Computed values

CrMnAs2(010) (Pmc21, #26), 12.2 Å film by PBEsol => mean distance to the nearest neighbour 2.350 Å, distance between the film's outermost nuclei 11.14 Å, shortest distance between two atoms 2.308 Å
NbSiC2(11-20) (P63mc, #186), 8.0 Å film by PBE => surface energy 1.67 J/m²
ordered CdSe0.75S0.25 (P-43m, #215) by PET-MAD-S 1.6 (machine-learned potential) => elastic Debye temperature 186.6 K
TiBr3, point defect Te_Br in a sheet, 4.17% Te by PBE => height between the outermost atoms 3.503 Å, mean distance from the doped site to its 2 nearest neighbours 2.632 Å, change in area per atom 0.507 %
KO4Cl (Pnma), (001) surface, 3.7 Å film by PBE+D3 (remark: doubtful: it includes the strain energy of another functional's geometry) => surface energy 0.23 J/m²
Hf2ZrC2N (P3m1, #156), point defect v_Zr⁰, under +2.4% of biaxial strain in the (0001) plane, 24-atom cell, from the pure elements by PBE => formation energy 6.52 eV
PtNiSi2(010) (Pmc21, #26), 17.3 Å film by PBEsol => surface energy 2.33 J/m²
GeAsSe (Pnna, #52) by PBEsol+D3(BJ) => calculated band gap 1.49 eV
hcp Ag (P63/mmc, #194) by PBEsol => volume 16.7 Å³ per atom [experiment: volume = 17.81 Å³/atom (diffraction)]
NbWS2Te2 (P-6m2, #187), point defect Fe_W, 1 in 4 by rev-vdW-DF2 => substitution energy 0.33 eV
rock-salt SnTe(001) (Fm-3m, #225), 6.3 Å film by LDA+SOC => calculated smallest direct gap 0.354 eV [experiment: bulk SnTe (Fm-3m): band gap = 0.18 eV]
rock-salt NaBr(110), 10.6 Å film by PBE => surface energy 0.26 J/m² [experiment: NaBr (Fm-3m): surface energy = 0.178 J/m² ((001) face, extrapolated to 0 K, cleavage or contact angle)]
open-framework Si (Si24), point defect Li_i⁰, 36-atom cell by PBE => largest shift of a host atom 0.055 Å
As2Se3 (C2/m), neutral Se vacancy (site 2 of 3), 30-atom cell, As-rich by r2SCAN+D3(BJ) => formation energy 0.87 eV
Ga2NP (P3m1), (11-20) surface, 5.3 Å film by r2SCAN+D4 => ionization potential 5.60 eV
NbWTe4 (P-6m2) by PBE (remark: doubtful: the average over energy may be far from the value at the Fermi level itself, and can even change the other way) => density of states within about 0.4 eV of the Fermi level 0.473 states/eV per atom
SiO2, (110) film, about 11 Å thick, with S for the outermost O by LDA => calculated band gap 2.84 eV
NbC, (110) thin film, about 13 Å thick, with W for the outermost Nb by r2SCAN => work function 4.69 eV
ordered Zr0.5Ti0.5Si2 (F222, #22) by PBEsol => density of states within about 0.2 eV of the Fermi level 0.354 states/eV per atom
BaPb3Ti4O12 (I4mm, #107) by PBE+U => calculated band gap 2.50 eV
VSi2(001) (Fddd, #70), 6.2 Å film by LDA => mean distance to the nearest neighbour 2.452 Å, distance between the film's outermost nuclei 4.306 Å, shortest distance between two atoms 2.401 Å
CoAg(11-20) (P-6m2, #187), 4.1 Å film by PBE => density of states within about 0.2 eV of the Fermi level 0.983 states/eV per atom, spin polarisation near the Fermi level -62.45 %, largest spin moment on one atom 1.926 μB
RuSe2(001) (Pa-3, #205), 8.9 Å film by PBE (remark: doubtful: it includes the strain energy of another functional's geometry) => surface energy 0.96 J/m²
ScTaPt2Ga2 (Pmc21, #26), point defect Ga_Sc⁰, 24-atom cell by r2SCAN => mean outward shift of the defect site's first shell of neighbours -0.037 Å, largest shift of a host atom 0.405 Å
AuCdSb(110) (F-43m, #216), 11.8 Å film by PBE+D3(BJ) => calculated band gap 0.00 eV
Ag3AsO4 (P-43n, #218), point defect O_i⁰, 32-atom cell, from the pure elements by PBEsol => formation energy 1.23 eV
CdInAlO4(11-20) (R3m, #160), 6.6 Å film by PBEsol => ionization potential 6.14 eV
NaLi2S3 (Amm2, #38) by PBEsol => density 1.994 g/cm³, mean distance to the nearest neighbour 2.405 Å, lattice constant a 5.027 Å, lattice constant b 12.37 Å, lattice constant c 7.124 Å, mean distance from Na to its 6 nearest neighbours 2.731 Å
ordered Ga0.5Al1.5O3 (R3, #146), point defect v_O⁰ (site 1 of 2), 40-atom cell by LDA => mean outward shift of the defect site's first shell of neighbours -0.069 Å, largest shift of a host atom 0.500 Å
In2GaTe3 (P-3m1, #164) by PBE => density of states within about 0.4 eV of the Fermi level 0.410 states/eV per atom
YRh2Si2(100) (I4/mmm, #139), 6.0 Å film by r2SCAN => mean distance to the nearest neighbour 2.489 Å, distance between the film's outermost nuclei 4.152 Å, shortest distance between two atoms 2.335 Å
Sr2NCl (R-3m, #166), point defect S_N, 1 in 7 by PBE => substitution energy -1.52 eV